DFT results

| Formula | Space group | System | Method | Result | experiment |
|---|---|---|---|---|---|
| Li4AgI5 | I-4, No. 82 | - | r2SCAN+rVV10 | magnetic moment 0.00 μB/atom | - |
| MgTa2B4C | P63/mmc | - | r²SCAN | magnetic moment 0.00 μB/atom | - |
| perovskite potassium magnesium hydride | - | - | r²SCAN | magnetic moment 0.00 μB/atom | - |
| Mn5O6 | C2/m | - | r2SCAN+U | ρ_calc 4.91 g/cc | - |
| Ba2AgBi | Fm-3m, No. 225 | - | r²SCAN | cell volume per atom 37.3 Å³ per atom | - |
| iron(III) bromide | R-3, No. 148 | - | r2SCAN+U | formation energy -0.66 eV atom⁻¹ | formation enthalpy -263.8 kJ/mol (powder, 298.15 K, critical evaluation of solution calorimetry) |
| EuRh2Si2 | I4/mmm, No. 139 | - | r²SCAN | ρ_calc 8.05 g/cc; E_compound − E_competing phases -108 meV/atom; E_coh 5.55 eV atom⁻¹; total density of states (TDOS) at EF 0.53 per eV per atom | - |
| Na3YZnS4 | R3m | - | r2SCAN+rVV10 | magnetic moment 0.00 μB/atom | - |
| Bi3O3(OH)S | C2/m | - | r2SCAN+rVV10 | ρ_calc 8.72 g/cc; E_compound − E_competing phases 7 meV/atom; E_coh 3.88 eV atom⁻¹ | - |
| CsFe4As3P | Amm2 | - | r²SCAN | formation energy -0.25 eV atom⁻¹ | - |
| RbNiCrF6 | F-43m, No. 216 | - | r2SCAN+U | ρ_calc 4.15 g/cc; E_compound − E_competing phases 52 meV/atom | - |
| La2Au | P-62m, No. 189 | - | r²SCAN | cell volume per atom 29.9 Å³ per atom | - |
| manganese silicon nitride | P41212, No. 92 | element: Mn | r2SCAN+U+V (U and V by linear response) | energy gap at the r²SCAN+U+V level 3.32 eV | MnSiN2 (Pna21): band gap 3.5 eV (powder, diffuse reflectance) |
| K3Sb2(NO3)2F7 | C2/m, No. 12 | - | r²SCAN | ρ_calc 3.42 g/cc; E_coh 3.88 eV atom⁻¹ | - |
| Ac2NiTcO6 | P21/c, No. 14 | - | r2SCAN+U | formation energy -2.76 eV atom⁻¹ | - |
| Ra2NiN2 | I4/mmm | - | r²SCAN | ρ_calc 7.70 g/cc; E_compound − E_competing phases -51 meV/atom; E_coh 3.90 eV atom⁻¹ | - |
| B7Se2 | C2/m, No. 12 | - | HSE06 | calculated band gap 0.00 eV | - |
| Fe2TaIn | Fm-3m, No. 225 | - | GGA-PBEsol | cell volume per atom 13.8 Å³ per atom | - |
| HfOs2B2 | Fddd, No. 70 | - | r²SCAN | cell volume per atom 13.6 Å³ per atom | - |
| Sm2Rh15 | R-3m | - | GGA-PBE | cell volume per atom 16.1 Å³ per atom | - |
| potassium tellurate | Fd-3m, No. 227 | - | HSE06 | calculated band gap 4.56 eV | - |
| ScCuSn | F-43m, No. 216 | - | r²SCAN | cell volume per atom 19.8 Å³ per atom | - |
| CsMo2Cl7 | P21/m | - | r²SCAN | ρ_calc 3.33 g/cc; E_coh 3.53 eV atom⁻¹ | - |
| Mn2Co4GaP | I41/amd, No. 141 | - | r²SCAN | formation energy -0.34 eV atom⁻¹ | - |
| KFe2As2 | I4/mmm, No. 139 | - | GGA-PBE | ρ_calc 4.79 g/cc; E_compound − E_competing phases -35 meV/atom; E_coh 3.63 eV atom⁻¹; total density of states (TDOS) at EF 0.61 per eV per atom | - |
| Ca3S2Br2 | R-3m, No. 166 | - | vdW-DF-cx | calculated smallest direct gap 3.70 eV | - |
| Y2Mg3PdSb4 | P-3m1, No. 164 | - | r2SCAN+rVV10 | magnetic moment 0.00 μB/atom | - |
| UO2(OH)2·H2O | Ima2 | - | r2SCAN+rVV10 | calculated band gap 2.20 eV | - |
| zinc tin phosphide | R3m, No. 160 | - | r²SCAN | magnetic moment 0.00 μB/atom | - |
| D03 Cu3Al | - | - | r²SCAN | incompressibility 152 GPa | - |
| spinel Lu2MnSe4 | - | - | r2SCAN+rVV10 | formation energy -1.75 eV atom⁻¹ | - |
| CaLa3Co3C3 | Pmmm | - | r²SCAN | abs((N_↑ − N_↓)/(N_↑ + N_↓)) at EF 0.0 % | - |